Simulation summary

Task: estimate the PBEsol result for AlB4Sb5 in R3m.
Answer: formation energy from the elements 0.38 eV per atom

Task: estimate the HSE06 result for CuAg3Si2Se6 in P1 (1.5 GPa) (remark: without LO-TO splitting).
Answer: highest Γ-point phonon frequency 473 1/cm

Q: What does PBEsol give for Ba2TlVO6 in I4/m?
A: The density is 7.556 g/cm^3, the nearest-neighbor distance averaged over all atoms is 2.093 Å, the cell parameter a is 5.780 Å, the c-axis lattice parameter is 8.235 Å and the mean V-site bond distance (CN = 6) is 1.879 Å.

Q: What does PBEsol give for AlAgZn in P-6m2?
A: The average volume per atom is 16.0 Å³ per atom.

Task: estimate the r2SCAN result for Ga6As5Sb in P3m1.
Answer: average volume per atom 23.7 Å³ per atom

Q: What does LDA give for Sb2S2Se in R-3m?
A: The average volume per atom is 23.6 Å³ per atom.

Task: estimate the r2SCAN result for CsRbMg2P2 in P4mm.
Answer: calculated VBM–CBM gap 1.94 eV

Task: estimate the PBEsol result for RbBiSeTe in R3m.
Answer: calculated direct gap Eg,dir 1.271 eV

Q: What does HSE06 give for MgCd3S2Te2 in Pm?
A: The calculated VBM–CBM gap is 1.49 eV.

Q: What does PBEsol give for ZnLaRu2Ge2 in P4mm (lattice parameters set to MgLaRu2Ge2 values)?
A: The phonon-limited basal-plane resistivity at 300 K is 90.43 μΩ·cm, the c-axis ρe-ph at 300 K is 83.86 μΩ·cm, the electron-phonon coupling parameter is 0.531 and the conduction-electron mean free path at 300 K is 3.153 nm.

Task: estimate the r2SCAN result for NbRu2Cu in P4/mmm.
Answer: in-plane ρλ product 6.520 10⁻¹⁶ Ω m² and ρ × λ parallel to the c axis 12.48 10⁻¹⁶ Ω m²

Q: What does r2SCAN give for KH2N in Cm?
A: The calculated VBM–CBM gap is 2.58 eV.

Q: What does BLYP give for LaYSc2Au4Ga4 in C2/m (remark: doubtful: it includes the strain energy of another functional's geometry)?
A: The formation energy from the elements is -0.70 eV per atom.

Q: What does PBEsol give for TaW2Mo3 in P4/mmm?
A: The intrinsic resistivity at 300 K is 4.6 μΩ·cm.

Task: estimate the r2SCAN result for GaAl3N2P2 in P3m1 (biaxially strained by +4.5% in the (0001) plane).
Answer: E_strain 38.81 meV per atom and avg. in-plane stress (+ = tension) 8.176 GPa

Task: estimate the LDA result for Ba2Y2LiAg3 in I4mm (-0.5% uniaxial strain along [001]).
Answer: electronic DOS in a window of about ±0.2 eV centered on the Fermi energy 0.828 states/eV per atom, E_strain 0.076 meV per atom and uniaxial stress σ (positive in tension) -0.244 GPa

Task: estimate the SevenNet-l3i5 (machine-learned potential) result for wurtzite-kesterite CZSiS (biaxially strained by -1.2% in the (100) plane).
Answer: average volume per atom 18.1 Å³ per atom
In the lab, unstrained Cu2ZnSiS4 (Pmn21) shows a volume of 18.26 Å³/atom (296 K, diffraction).

Q: What does r2SCAN give for BaAuO4 in P-1 (lattice parameters set to BaCuO4 values) (remark: without LO-TO splitting)?
A: The highest Γ-point phonon frequency is 1198 1/cm.

Q: What does PBEsol give for Gd5AsSb4 in I4/mmm?
A: The polycrystalline shear wave velocity is 2.170 km/s and the θD^el is 235.2 K.

Q: What does HSE06 give for Ru2PdPtO8 in Immm (remark: doubtful: the run may have ended in a false, metastable or unconverged electronic or spin state)?
A: The electronic DOS in a window of about ±0.4 eV centered on the Fermi energy is 0.258 states/eV per atom and the highest phonon frequency at q = 0 for the cell used in the calculation is 780.4 1/cm.

Task: estimate the r2SCAN+D3(BJ) result for HfSe3 (hafnium triselenide) in P2_1/m (biaxially strained by -1.5% in the (001) plane).
Answer: average volume per atom 23.0 Å³ per atom

Task: estimate the r2SCAN result for Lu2Ge2O7 (lutetium digermanate) in C2/m.
Answer: mean Ge-site bond distance (CN = 4) 1.748 Å

Task: estimate the r2SCAN result for Na2H2I3Br in Fmm2.
Answer: average volume per atom 28.4 Å³ per atom

Q: What does HSEsol give for ZnCo2In in P4/mmm?
A: The incompressibility is 178 GPa.